First-principles data

LDA predicts that trigonal SnSi$_{2}$Ge$_{3}$ (P3m1) (+1% isotropic strain within the (0001) plane) has an electronic density of states near the Fermi level (within about 0.2 eV) of 0.048 states/eV per atom.
PBE+D3 predicts that rock-salt CdS (Fm-3m) has a calculated band gap of 0.24 eV. Measurements on CdS (hexagonal, P63mc) find a band gap of 2.42 eV.
r²SCAN predicts that tetragonal RbFeBr$_{4}$ (P4/mmm) has a volume per atom of 35.6 Å³ per atom.
HSE06 predicts that hexagonal MgIn$_{2}$SiO$_{6}$ (P$\bar{6}$m2) has a calculated direct gap E$_{g}$,dir of 1.802 eV.
WC predicts that monoclinic Hf$_{3}$Nb$_{4}$C$_{3}$N$_{4}$ (Cm) (uniaxially strained by +1% along [010]) has a calculated band gap of 0.00 eV.
GW (G₀W₀@PBE) gives trigonal LaLuO$_{3}$ (lanthanum lutetium oxide) (P3m1) (remark: doubtful: the result may have an error that comes from the set-up or the analysis) a calculated band gap of 4.68 eV. In experiments on LaLuO3 (Pnma), the optical gap is 5.6 eV (at an unstated temperature, on a single crystal).
r²SCAN gives rhombohedral InGaZnO$_{4}$ (IGZO) (R3m) a hole effective mass (harmonic mean over directions) of 1.165 m0.
r²SCAN predicts that orthorhombic Ni$_{4}$GeSi (Pmmn) has an electronic density of states near the Fermi level (within about 0.4 eV) of 0.499 states/eV per atom.
PBEsol gives Al3GaB2N6 (P1) (on the lattice of Al3InB2N6) a mean nearest-neighbour (NN) spacing of 1.725 angstrom and a Ga-site bond length averaged over the 4 nearest neighbours of 1.978 angstrom.
MS2 predicts that zinc-blende aluminum nitride (at a pressure of 3 GPa) has a volume per atom of 10.3 Å³ per atom. Experimentally, AlN (P63mc) at ambient pressure has a volume of 10.43 Å³/atom (diffraction).
SevenNet-l3i5 (machine-learned potential) predicts that tetragonal LaGe$_{2}$TaO$_{8}$ (I$\bar{4}$m2) has a lowest optical phonon frequency at Γ (imaginary shown as negative) of 73.07 cm^-1.
MACE-MPA-0+D3(BJ) (machine-learned potential) gives MgCdZn3O5 (R3m) a C$_{44}$ of 27.75 GPa, a Poisson's ratio from the Hill-averaged bulk and shear moduli of 0.368, a polycrystalline longitudinal sound velocity of 5.577 km/s, a S-wave velocity of the polycrystalline material of 2.551 km/s and a θ$_{D}$ from the mean sound velocity of 365.1 K.
rev-vdW-DF2 predicts that C15 CaPt$_{2}$ has an electronic density of states near the Fermi level (within about 0.2 eV) of 0.707 states/eV per atom.
AM05 gives Zr3Co2Ni2Si5 (Pmm2) an electronic density of states near the Fermi level (within about 0.4 eV) of 0.391 states/eV per atom.
AM05 gives trigonal Pt$_{2}$Al$_{3}$ (P$\bar{3}$m1) a volume per atom of 15.9 Å³ per atom.
PBE predicts that CuRu2P2I2 (F-43m) (+1% uniaxial strain along [111]) has a calculated band gap of 0.00 eV.